Computed values

MgAs2 in I4122; r2SCAN; atomic volume: 24.2 A^3/atom
cadmium sulfide (CdS) in P4_2/mnm, -3.6% uniaxial strain along [110]; r2SCAN+D4; atomic volume: 26.0 A^3/atom [observed: unstrained CdS (F-43m): volume 24.81 Å³/atom (diffraction)]
ZrPd2Zn in P63/mmc; PET-OMAD-S (machine-learned potential); atomic volume: 16.6 A^3/atom
barium platinum selenide (BaPtSe) in P6_3/mmc; PBEsol; atomic volume: 24.9 A^3/atom
calcium gold phosphide (CaAuP) in P6_3/mmc; rSCAN; atomic volume: 20.9 A^3/atom [observed: volume 20.47 Å³/atom (diffraction)]
ordered PbSi0.5Ge1.5 in Cm, at 2 GPa; r2SCAN+SOC; atomic volume: 26.7 A^3/atom
Cs3K3Br2ClI3 in Cm; PBEsol; atomic volume: 43.6 A^3/atom
potassium thallium tantalum selenide (K2TlTaSe4) in I-42m; PBEsol; atomic volume: 30.8 A^3/atom
VGeO4 in I-4, -1% uniaxial strain along [001]; HSE06; atomic volume: 18.4 A^3/atom
Pb4S2SeTe in I-4m2, at 1.5 GPa; PBEsol; atomic volume: 27.7 A^3/atom
Rb4Au4Se2TeS in Imm2, at 6 GPa; r2SCAN; atomic volume: 26.8 A^3/atom
YInO3 in P63/mmc; PBEsol; atomic volume: 14.0 A^3/atom [observed: YInO3 (P63cm): volume 13.86 Å³/atom (diffraction)]